Q: What does LDA give for TiSi2-type Al2Ru (+1% biaxial strain in the (100) plane, other dimensions held)?
A: The energy relative to the unstrained structure is 3.708 meV/atom and the avg. in-plane stress (+ = tension) is 4.442 GPa.

Q: What does GW (G0W0 from HSE06) give for OsCsF6 (space group R-3, #148)?
A: The theoretical band gap is 6.59 eV.

Q: What does GGA-PBEsol give for Cd5Mg2Se2Te5 (space group R3m, #160)?
A: The formation enthalpy is -0.57 eV atom⁻¹.

Q: What does GGA-PBEsol give for CdAg2GeS4 (space group I-42m, #121) (+2% uniaxial strain along [100], other dimensions held) (remark: without LO-TO splitting)?
A: The ω_max(Γ) is 353 cm^-1.

Q: What does GGA-PBEsol give for Ba2MgPd (space group R3m)?
A: The V/N is 38.6 Å3/atom.

Q: What does PET-OMat-S (machine-learned potential) give for ZrBa2S2Te2 (space group I4/mmm, #139)?
A: The C44 is 11.29 GPa, the VRH Poisson's ratio is 0.289, the polycrystalline longitudinal sound velocity is 3.744 km s⁻¹, the v_t (polycrystal) is 2.040 km s⁻¹ and the Debye temperature from elastic constants is 212.9 K.

Q: What does HSE give for Cu4RhPtMg2 (space group I4/mmm, #139)?
A: The V/N is 13.7 Å3/atom.

Q: What does r2SCAN+D4 give for Sr2In2O5 (space group I-42m)?
A: The formation enthalpy is -2.31 eV atom⁻¹.

Q: What does optB86b-vdW give for Au2RhRu (space group F222, #22)?
A: The theoretical band gap is 0.00 eV.

Task: estimate the r²SCAN result for GaFe3Ge2 (space group Cmmm, #65).
Answer: V/N 14.6 Å3/atom

Q: What does r2SCAN+rVV10 give for TaWSe2Te2 (space group P3m1) (-0.5% biaxial strain in the (0001) plane)?
A: The strain perpendicular to the (0001) plane is 0.178 %.

Q: What does r²SCAN give for CuPt2Zr (space group I4/mmm, #139) (remark: without LO-TO splitting)?
A: The ω_max(Γ) is 207 cm^-1.

Q: What does PET-OMat-S (machine-learned potential) give for Sn4MgSe5 (space group R-3m, #166) (+1% biaxial strain in the (0001) plane) (remark: without LO-TO splitting)?
A: The ω_max(Γ) is 223 cm^-1.

Q: What does GGA-PBEsol give for Al2GaAs3 (space group R3) (remark: doubtful)?
A: The static k value is 12.6.

Task: estimate the GGA-PBEsol result for Y4NS3 (space group Cmmm).
Answer: formation enthalpy -2.05 eV atom⁻¹

Task: estimate the GGA-PBEsol result for Ga2AgLiS4 (space group I-42m, #121) (+1.2% biaxial strain in the (001) plane) (remark: without LO-TO splitting).
Answer: ω_max(Γ) 403 cm^-1

Task: estimate the HSE03+SOC result for AuK5O2Se (space group P4/mmm, #123).
Answer: theoretical band gap 2.24 eV

Task: estimate the PET-MAD-S 1.6 (machine-learned potential) result for ZrSi2CGe2 (space group Imm2, #44).
Answer: formation enthalpy 0.06 eV atom⁻¹

Task: estimate the r²SCAN result for AgRbO2 (space group Pmmm, #47) (on the lattice of KAgO2) (remark: without LO-TO splitting).
Answer: ω_max(Γ) 605 cm^-1

Task: estimate the rev-vdW-DF2 result for SnBaK2I6 (space group R3, #146) (+1.6% uniaxial strain along [11-20]).
Answer: theoretical band gap 2.91 eV

Q: What does GGA-PBEsol give for BiZn2BaP (space group F222, #22)?
A: The V/N is 23.6 Å3/atom.

Q: What does LDA give for Mg2ZnO3 (space group P3m1) (at 3 GPa)?
A: The theoretical minimum vertical band gap is 2.034 eV.

Task: estimate the PET-OMAD-S (machine-learned potential) result for HfReB2 (space group Amm2).
Answer: incompressibility 236 GPa

Q: What does r2SCAN+D3(BJ) give for InAlRbCsO4 (space group P2/m, #10)?
A: The V/N is 14.6 Å3/atom.

Q: What does GGA-PBEsol give for Zn2InMg (space group Cmmm, #65)?
A: The lowest optical phonon frequency at Γ (imaginary shown as negative) is -34.21 cm^-1.

Task: estimate the vdW-DF-cx result for SiO2 (space group Ibam) (-3.6% uniaxial strain along [100], other dimensions held).
Answer: theoretical minimum vertical band gap 6.097 eV
Measurements on unstrained SiO2 (P42/mnm) find an optical gap of 8.75 eV (single crystal, 290 K, optical absorption threshold).

Q: What does r²SCAN give for Ga2Se2Te (space group I41md) (+1% uniaxial strain along [001])?
A: The energy relative to the unstrained structure is 0.370 meV/atom and the axial stress under uniaxial loading (tensile positive) is 0.404 GPa.

Task: estimate the HSE result for Mo4SiCN2 (space group Pmm2).
Answer: formation enthalpy -0.08 eV atom⁻¹

Task: estimate the r2SCAN+D4 result for GaAlCu2Se2Te2 (space group C2, #5) (remark: doubtful).
Answer: electron effective mass 0.12 m₀

Q: What does GGA-PBEsol give for Nb5W (space group Cmmm, #65)?
A: The lowest optical phonon frequency at Γ (imaginary shown as negative) is 141.5 cm^-1.

Q: What does r²SCAN give for Al3In2P3Sb2 (space group R3m, #160)?
A: The theoretical band gap is 0.22 eV.

Task: estimate the r²SCAN result for Al3NiRu2 (space group P4/mmm, #123).
Answer: V/N 12.8 Å3/atom